Experiment gives Sb2O3 (Pccn) an optical gap of 3.32 eV (taking the transition as direct, at an unstated temperature, by diffuse reflectance, on a powder). According to HSE06, senarmontite (Sb2O3) has a theoretical least direct gap of 4.51 eV.

At the r2SCAN level, PbGeF6 in P-1 shows a net moment of 0.00 μB/atom.

At the r2SCAN+rVV10 level, TlInI2 in R-3m shows a net moment of 0.00 μB/atom.

At the HSE06 level, Rb2Fe4Se3S3 in Pm shows a largest atomic moment of 3.50 μB, a magnetisation of 0.00 T and a lead of parallel spins over the best other order of -332 meV per magnetic atom.